Computed values

tetragonal Mg2SiGeAs4 (I-4)
functional: r²SCAN
remark: without LO-TO splitting
highest-frequency Γ mode without LO–TO splitting: 384 cm-1

cubic InAu3 (Pm-3m)
functional: HISS
remark: without LO-TO splitting
highest-frequency Γ mode without LO–TO splitting: 135 cm-1

wolframite-type MgMoO4 (P2/c)
functional: BLYP
remark: without LO-TO splitting
highest-frequency Γ mode without LO–TO splitting: 850 cm-1

triclinic LiS8 (P-1), pressure: 1.5 GPa
functional: HSE06+D3(BJ)
remark: without LO-TO splitting
highest-frequency Γ mode without LO–TO splitting: 746 cm-1

tetragonal Ga3Sc2La (P4/mmm), biaxially strained by +1.6% in the (001) plane
functional: PET-OMAD-S (machine-learned potential)
remark: without LO-TO splitting
highest-frequency Γ mode without LO–TO splitting: 214 cm-1

rhombohedral Hg3Cd2S2Te3 (R3m)
functional: r²SCAN
remark: without LO-TO splitting
highest-frequency Γ mode without LO–TO splitting: 280 cm-1

trigonal Ga3Ag3S3Te2Se (P31m), keeping the In3Ga3S3Te2Se lattice
functional: r2SCAN+D3(BJ)
remark: doubtful: a control may not isolate what it is meant to, or may not be quite as described; without LO-TO splitting
highest-frequency Γ mode without LO–TO splitting: 278 cm-1

orthorhombic Pt2CdZnMg2O8 (Imm2), +1% axial strain in the [010] direction
functional: r²SCAN
remark: without LO-TO splitting
highest-frequency Γ mode without LO–TO splitting: 680 cm-1

LiInTe2 (P-3m1), +1.5% uniaxial strain along [11-20]
functional: HSE06
remark: without LO-TO splitting
highest-frequency Γ mode without LO–TO splitting: 241 cm-1

CdHg3O4 (Pm), +2% biaxial strain in the (010) plane
functional: r2SCAN+D3(BJ)
remark: without LO-TO splitting
highest-frequency Γ mode without LO–TO splitting: 570 cm-1

alpha-GeTe (R3m)
functional: AM05
remark: without LO-TO splitting
highest-frequency Γ mode without LO–TO splitting: 123 cm-1
measured: highest zone-centre phonon = 123 cm⁻¹ (Raman)

cubic AlCo7 (Fm-3m)
functional: PBEsol
remark: without LO-TO splitting
highest-frequency Γ mode without LO–TO splitting: 387 cm-1

monoclinic AsSeBr (P21/m), keeping the AsSeCl lattice
functional: rev-vdW-DF2
remark: without LO-TO splitting
highest-frequency Γ mode without LO–TO splitting: 260 cm-1

LaInF6 (Fm-3m)
functional: HSE06
remark: without LO-TO splitting
highest-frequency Γ mode without LO–TO splitting: 589 cm-1

trigonal VZr2C2N (P-3m1)
functional: PET-OMAD-S (machine-learned potential)
remark: without LO-TO splitting
highest-frequency Γ mode without LO–TO splitting: 666 cm-1

V4NbGe4 (I4/m)
functional: HSE06
remark: without LO-TO splitting
highest-frequency Γ mode without LO–TO splitting: 304 cm-1

trigonal Ga3InTe3Se (P3m1), +1.5% (0001) biaxial strain, out-of-plane dimension fixed
functional: PET-OMat-S+D3(BJ) (machine-learned potential)
remark: without LO-TO splitting
highest-frequency Γ mode without LO–TO splitting: 273 cm-1

monoclinic PtCa4 (P2/m)
functional: PET-OMat-S (machine-learned potential)
remark: without LO-TO splitting
highest-frequency Γ mode without LO–TO splitting: 199 cm-1

monoclinic HgCu2GeSSe3 (Cm), pressure: 2 GPa
functional: r²SCAN
remark: without LO-TO splitting
highest-frequency Γ mode without LO–TO splitting: 351 cm-1

monoclinic Al3InN3P (Pm)
functional: HSE06
remark: without LO-TO splitting
highest-frequency Γ mode without LO–TO splitting: 733 cm-1

cubic ordered Mg0.75Zn0.25Te (P-43m)
functional: PBEsol
remark: without LO-TO splitting
highest-frequency Γ mode without LO–TO splitting: 272 cm-1

rhombohedral Zn4Mg3S7 (R3m)
functional: PET-OMat-S (machine-learned potential)
remark: without LO-TO splitting
highest-frequency Γ mode without LO–TO splitting: 399 cm-1

tetragonal MoFr2OI5 (I4mm), -4.5% axial strain in the [110] direction
functional: PBEsol
remark: not the ground state; without LO-TO splitting
highest-frequency Γ mode without LO–TO splitting: 961 cm-1

triclinic CdAuCuGeS3Te (P1), pressure: 4 GPa
functional: r²SCAN
remark: without LO-TO splitting
highest-frequency Γ mode without LO–TO splitting: 384 cm-1